DFT results

Formula; Symmetry; experiment; Functional; Incompressibility [GPa]
triclinic Ti4Cs18O17; P-1; -; r²SCAN; 26
rhombohedral VB2; R-3m; VB2 (P6/mmm): bulk modulus 262 GPa (high-pressure X-ray diffraction); r²SCAN; 275
hexagonal Sc16CsTe20; P-6m2; -; GGA-PBEsol; 22
RbVN2; Pbca; -; r2SCAN+rVV10; 64
hexagonal Sn3Cu4Sb; P6_3/mmc; -; r2SCAN+rVV10; 94
trigonal AlNiCoSi2; P3m1; -; r²SCAN; 183
Ag16Cd7Mn2Sn7Te24S6I2; Cm; -; r2SCAN+rVV10; 43
tetragonal CoNdNaSi; P4/nmm; -; r2SCAN+rVV10; 24
monoclinic W2Nb2O11; C2/m; -; r2SCAN+rVV10; 91
Rb2CuNbTe4; Fddd; -; r2SCAN+rVV10; 19
tetragonal Na4B3H12Br; I-42m; -; r2SCAN+rVV10; 24
tetragonal AlGd2O3N; I4mm; -; r²SCAN; 196